ordered InTe0.5S0.5 (110) (#31), slab thickness = 7.8 Å / PBE0@PBE / theoretical VBM–CBM gap 1.92 eV
tin silicide SnSi2 (#74), (110) slab, d_slab = 7.7 Å, hydrogen termination / rev-vdW-DF2 / theoretical VBM–CBM gap 1.60 eV
wurtzite ZnSe (P63mc), (10-10) surface, 10.3 Å film / HSE06@PBE / theoretical VBM–CBM gap 2.74 eV [measured: bulk ZnSe (wurtzite, P63mc): band gap = 2.8 eV (300 K, direct)]
intermetallic Ni2InBi (100) (#31), slab thickness = 8.1 Å / PW91 / theoretical VBM–CBM gap 0.00 eV
intermetallic MgLiBi (110) (#216), slab thickness = 4.6 Å / PBE (remark: doubtful: the cells may differ in a second way, such as a distortion that only some of them made, so their differences needn't come from the stated change) / theoretical VBM–CBM gap 1.13 eV [measured: bulk MgLiBi (antifluorite type, F-43m): band gap = 0.4 eV]
BaMg2N2, (110) film, about 11 Å thick (on the ordered crystal's own axes), with Ca for the outermost Ba / HSE06 / theoretical VBM–CBM gap 0.59 eV
NaBiF4 (R-3m) / r²SCAN / theoretical VBM–CBM gap 5.01 eV
lonsdaleite-type tin (10-10), d_slab = 8.0 Å, hydrogen termination / LDA / theoretical VBM–CBM gap 0.56 eV [measured: bulk Sn (α): band gap = 0.0 eV (300 K, direct)]
CuPt-ordered GaAs0.5Sb0.5 (11-20), slab thickness = 8.3 Å / PBE / theoretical VBM–CBM gap 0.77 eV [measured: bulk GaAs0.5Sb0.5 (alloy, F-43m): band gap = 0.81 eV]
platinum tin molybdenum selenide PtSnMoSe6 (#146), sheet, 2 layers thick / HSEsol (remark: doubtful: the cells may differ in a second way, such as a distortion that only some of them made, so their differences needn't come from the stated change) / theoretical VBM–CBM gap 0.58 eV
hcp Cd (P63/mmc), (0001) surface, 7.9 Å film / PW91 / theoretical VBM–CBM gap 0.00 eV [measured: bulk Cd (P63/mmc): band gap = 0 eV (a metal, no gap)]
InGaAlAs3 (P3m1), (11-20) surface, 4.1 Å film / HSEsol / theoretical VBM–CBM gap 2.31 eV